When Hf<sub>2</sub>CuNaSe<sub>5</sub> (P2<sub>1</sub>/m) is calculated with HSE, the theoretical maximum bandgap in the neighbourhood of the Fermi energy is 1.296 eV and the theoretical ε(lowest unoccupied) − ε(highest occupied) is 1.296 eV.

When LiAgAl2S4 (I-4) is calculated with HSE, the theoretical maximum bandgap in the neighbourhood of the Fermi energy is 3.900 eV and the theoretical ε(lowest unoccupied) − ε(highest occupied) is 3.900 eV.

We ran AK13 on Ga<sub>5</sub>In<sub>3</sub>P<sub>5</sub>As<sub>3</sub> (Pmm2) and found that its theoretical maximum bandgap in the neighbourhood of the Fermi energy is 1.498 eV and its theoretical ε(lowest unoccupied) − ε(highest occupied) is 1.498 eV.

When Cu2ZnSnS4 (Pmn21) is calculated with r²SCAN+D3(BJ)+SOC, the theoretical maximum bandgap in the neighbourhood of the Fermi energy is 0.654 eV and the theoretical ε(lowest unoccupied) − ε(highest occupied) is 0.388 eV.

When a phosphorus-on-selenium substitution (P<sub>Se</sub>) in SnGeSeTe (Cm) (1 in 9) is calculated with HSE, the theoretical maximum bandgap in the neighbourhood of the Fermi energy is 0.213 eV and the theoretical ε(lowest unoccupied) − ε(highest occupied) is 0.000 eV.

We ran HSE on CuMgP (P4/nmm) and found that its theoretical maximum bandgap in the neighbourhood of the Fermi energy is 0.684 eV and its theoretical ε(lowest unoccupied) − ε(highest occupied) is 0.684 eV.

When an antimony-on-tellurium substitution (Sb<sub>Te</sub>) in a sheet of ZrHfS<sub>2</sub>Te<sub>2</sub> (8.33% Sb) is calculated with HSE (remark: doubtful), the theoretical maximum bandgap in the neighbourhood of the Fermi energy is 0.270 eV and the theoretical ε(lowest unoccupied) − ε(highest occupied) is 0.000 eV.

We ran HSE12s on an antimony-on-aluminum substitution (Sb<sub>Al</sub>) in AlWO<sub>4</sub> (C2/m) (1 in 8) and found that its theoretical maximum bandgap in the neighbourhood of the Fermi energy is 1.095 eV and its theoretical ε(lowest unoccupied) − ε(highest occupied) is 0.768 eV.

When a neutral missing indium atom (v<sub>In</sub>) (site 4 of 4) in Ga<sub>4</sub>In<sub>4</sub>S<sub>3</sub>Se<sub>5</sub> (P3m1) (48-atom cell) is calculated with mBEEF, the theoretical maximum bandgap in the neighbourhood of the Fermi energy is 0.320 eV and the theoretical ε(lowest unoccupied) − ε(highest occupied) is 0.000 eV.

When ZrRb<sub>2</sub>ClBr<sub>5</sub> (I4mm) is calculated with HSE, the theoretical maximum bandgap in the neighbourhood of the Fermi energy is 3.835 eV and the theoretical ε(lowest unoccupied) − ε(highest occupied) is 3.835 eV.

We ran HSE on Ga substituting for Ge (site 4 of 6) in Ge8SSe7 (Pm) (6.25% Ga) and found that its theoretical maximum bandgap in the neighbourhood of the Fermi energy is 0.936 eV and its theoretical ε(lowest unoccupied) − ε(highest occupied) is 0.000 eV.

We ran HSE on AgMgKS<sub>2</sub> (P2/c) and found that its theoretical maximum bandgap in the neighbourhood of the Fermi energy is 3.267 eV and its theoretical ε(lowest unoccupied) − ε(highest occupied) is 3.267 eV.

We ran PBEsol+D3(BJ) on a neutral O vacancy (next to 4 Zn) in MgZn5O6 (P2) (24-atom cell) and found that its theoretical maximum bandgap in the neighbourhood of the Fermi energy is 1.771 eV and its theoretical ε(lowest unoccupied) − ε(highest occupied) is 1.771 eV.

We ran EV93 on a cobalt-on-lithium substitution (Co<sub>Li</sub>) (site 1 of 2) in Föppl-structure LiO (1 in 36) and found that its theoretical maximum bandgap in the neighbourhood of the Fermi energy is 0.853 eV and its theoretical ε(lowest unoccupied) − ε(highest occupied) is 0.853 eV. When undoped LiO (P63/mmc) is measured, the optical gap is 3.0 eV (powder, 295 K, UV/Vis diffuse reflectance).

We ran HSE on a bismuth-on-platinum substitution (Bi<sub>Pt</sub>) in PtTiSr<sub>2</sub>O<sub>6</sub> (I4/m) (1 in 4) and found that its theoretical maximum bandgap in the neighbourhood of the Fermi energy is 0.823 eV and its theoretical ε(lowest unoccupied) − ε(highest occupied) is 0.000 eV.

When a titanium-on-cadmium substitution (Ti<sub>Cd</sub>) in chalcopyrite CdSiP<sub>2</sub> (1 in 10) is calculated with GGA-PBEsol (remark: doubtful), the theoretical maximum bandgap in the neighbourhood of the Fermi energy is 0.763 eV. Experiment gives undoped CdSiP2 (chalcopyrite, I-42d) a band gap of 2.2 eV (0 K).

We ran TASK on a tin-on-aluminum substitution (Sn<sub>Al</sub>) (site 1 of 2) in Al<sub>4</sub>AsSb<sub>3</sub> (I-42m) (1 in 16) and found that its theoretical maximum bandgap in the neighbourhood of the Fermi energy is 1.154 eV and its theoretical ε(lowest unoccupied) − ε(highest occupied) is 0.000 eV.

We ran GGA-PBEsol on an arsenic-on-sulfur substitution (As<sub>S</sub>) (site 3 of 5) in Zn<sub>7</sub>S<sub>5</sub>Te<sub>2</sub> (P1) (1 in 10) and found that its theoretical maximum bandgap in the neighbourhood of the Fermi energy is 0.915 eV and its theoretical ε(lowest unoccupied) − ε(highest occupied) is 0.000 eV.

We ran GGA-PBEsol on an oxygen-on-fluorine substitution (O<sub>F</sub>) (10-fold site) in ThK<sub>2</sub>F<sub>6</sub> (P-62m) (8.33% O) (remark: doubtful) and found that its theoretical maximum bandgap in the neighbourhood of the Fermi energy is 4.691 eV.

We ran HSE on a neutral missing tellurium atom (v<sub>Te</sub>) in RuSeTe (P2<sub>1</sub>3) (24-atom cell) and found that its theoretical maximum bandgap in the neighbourhood of the Fermi energy is 0.812 eV and its theoretical ε(lowest unoccupied) − ε(highest occupied) is 0.812 eV.

When a neutral U vacancy (site 1 of 2) in SrCaU2O8 (P2/m) (24-atom cell) is calculated with HSE (remark: doubtful), the theoretical maximum bandgap in the neighbourhood of the Fermi energy is 3.014 eV.

We ran MS0 on a selenium-on-sulfur substitution (Se<sub>S</sub>) (next to 5 Pb and 1 Sn) in SnPb<sub>6</sub>S<sub>7</sub> (R-3) (14.3% Se) (remark: doubtful: the cells may differ in a second way, such as a distortion that only some of them made, so their differences needn't come from the stated change) and found that its theoretical maximum bandgap in the neighbourhood of the Fermi energy is 0.532 eV and its theoretical ε(lowest unoccupied) − ε(highest occupied) is 0.532 eV.

We ran B3PW91 on a sodium-on-potassium substitution (Na<sub>K</sub>) in KBS<sub>2</sub> (R-3c) (1 in 6) and found that its theoretical maximum bandgap in the neighbourhood of the Fermi energy is 4.187 eV and its theoretical ε(lowest unoccupied) − ε(highest occupied) is 4.187 eV.

We ran DD-r²SCANH on a neutral missing actinium atom (v<sub>Ac</sub>) in AcLiSbH (P3m1) (32-atom cell) and found that its theoretical maximum bandgap in the neighbourhood of the Fermi energy is 1.638 eV and its theoretical ε(lowest unoccupied) − ε(highest occupied) is 0.000 eV.

When an antimony-on-molybdenum substitution (Sb<sub>Mo</sub>) in MoW<sub>3</sub>S<sub>3</sub>Se<sub>5</sub> (Pm) (1 in 4) is calculated with HSE, the theoretical maximum bandgap in the neighbourhood of the Fermi energy is 0.645 eV and the theoretical ε(lowest unoccupied) − ε(highest occupied) is 0.000 eV.

When SnSSe (P3m1) is calculated with BLYP+D3, the theoretical maximum bandgap in the neighbourhood of the Fermi energy is 0.470 eV and the theoretical ε(lowest unoccupied) − ε(highest occupied) is 0.470 eV. In experiments on SnSSe (alloy, P-3m1), the band gap is 1.59 eV (nanostructure, diffuse reflectance).

We ran N12 on h-InYO<sub>3</sub> and found that its theoretical maximum bandgap in the neighbourhood of the Fermi energy is 2.337 eV and its theoretical ε(lowest unoccupied) − ε(highest occupied) is 2.337 eV. Measurements on it find a band gap of 3.8 eV (powder, diffuse reflectance edge).

We ran r²SCAN on a neutral missing selenium atom (v<sub>Se</sub>) (next to 1 Sc and 3 Zn) in ZnInScSe<sub>3</sub> (P2<sub>1</sub>/m) (24-atom cell) and found that its theoretical maximum bandgap in the neighbourhood of the Fermi energy is 1.427 eV and its theoretical ε(lowest unoccupied) − ε(highest occupied) is 1.427 eV.

We ran EV93 on a neutral native nitrogen interstitial (N<sub>i</sub>) in H<sub>2</sub>HgNCl (Pmma) (40-atom cell) and found that its theoretical maximum bandgap in the neighbourhood of the Fermi energy is 1.376 eV and its theoretical ε(lowest unoccupied) − ε(highest occupied) is 1.327 eV.

We ran HSE on Sn substituting for Bi in Li2Mg2BiAs (P-4m2) (25% Sn) and found that its theoretical maximum bandgap in the neighbourhood of the Fermi energy is 0.504 eV and its theoretical ε(lowest unoccupied) − ε(highest occupied) is 0.000 eV.

We ran r²SCAN+rVV10 on GeSe<sub>2</sub> (I-42d) and found that its theoretical maximum bandgap in the neighbourhood of the Fermi energy is 1.969 eV and its theoretical ε(lowest unoccupied) − ε(highest occupied) is 1.969 eV. Experimentally, GeSe2 (amorphous, glass) has an optical gap of 2.24 eV (approximate).

When a neutral O interstitial in Cd3ZnS4 (Amm2) (32-atom cell) is calculated with HLE17, the theoretical maximum bandgap in the neighbourhood of the Fermi energy is 2.199 eV and the theoretical ε(lowest unoccupied) − ε(highest occupied) is 2.199 eV.